Computed values

crystal; space group; case; experiment; theory; remark; result
tetragonal Ni2PdIn; P4/mmm, no. 123; in the Ni2AuIn lattice; -; HSE12s; -; "D(E) averaged from about 0.2 eV below to about 0.2 eV above EF 0.292 states/eV per atom; electron spin polarization in an energy window around EF -3.15 %; largest atomic spin magnetic moment 0.971 μ_B"
tetragonal Mo3Ru2Cu; P4/mmm, no. 123; -; -; DFT (r2SCAN); -; ρ × λ parallel to the c axis 13.77 10⁻¹⁶ Ω m²
trigonal NbMo3Se2Te6; P3m1, no. 156; -; -; BEEF-vdW; -; net spin moment 0.0 μB/atom
hcp Cd; P63/mmc; -; volume 21.59 Å³/atom (diffraction); PET-MAD-S 1.6 (machine-learned potential); doubtful: it relaxed to a cell whose proportions differ from the given one's by over 8%; atomic volume 22 Å³ per atom
tetragonal SrNiRuGe2; I-4m2, no. 119; -; -; AM05; -; atomic volume 18 Å³ per atom
cubic Sr2RuAlO6; Fm-3m, no. 225; -; -; MACE-MPA-0 (machine-learned potential); not the ground state; "GH 82.09 GPa; Hill Young's modulus EH 209.8 GPa; elastic stiffness coefficient c11 250.1 GPa; elastic stiffness coefficient c12 110.8 GPa; elastic stiffness coefficient c44 91.60 GPa; Voigt-Reuss-Hill Poisson ratio ν_VRH 0.278"
cubic TaCu2Al; Fm-3m, no. 225; -; -; DFT (PBEsol); -; intrinsic resistivity at 300 K 29 μΩ cm
cubic Au3VSe4; P-43m, no. 215; -; -; PET-MAD-S 1.6 (machine-learned potential); -; bulk modulus B 28 GPa